DFT results

Sn2HfO6 in P-31m by DFT-HSE06 -> energy of formation -2.24 eV per atom
CaGaAlS4 in P4/nbm by HLE16 -> mean electronic relative permittivity 4.386, long-wavelength refractive index (mean over directions) 2.094, birefringence (extraordinary less ordinary index) 0.174
perovskite MgGeO3 in Pnma by DFT-HSE06 -> volume 9.1 Å³ per atom [experiment: MgGeO3 (C2/c): volume 10.88 Å³/atom (293 K, diffraction)]
KNa3SiCN4 in Cm by DFT-r2SCAN -> mean electron mass 0.58 electron masses
AgPtNiZn in I-4m2, on the lattice of MgPtNiZn by DFT-PBEsol -> net moment 0.00 μB per atom
Mn2CoGe in F-43m by MACE-MPA-0 (machine-learned potential) -> lowest optical phonon at the zone centre (negative if imaginary) 206.9 cm⁻¹
Sn2GeSi2 in R-3m, +1.6% (0001) biaxial strain, out-of-plane dimension fixed by DFT-HSE06 (remark: doubtful) -> calculated smallest direct gap 0.416 eV
MgScCo4 in F-43m by DFT-r2SCAN -> density of states within about 0.4 eV of the Fermi level 0.867 states/eV per atom, spin polarisation near the Fermi level -56.39 %, highest zone-centre vibration of the computed cell 326.4 cm⁻¹, largest spin moment on one atom 1.734 μB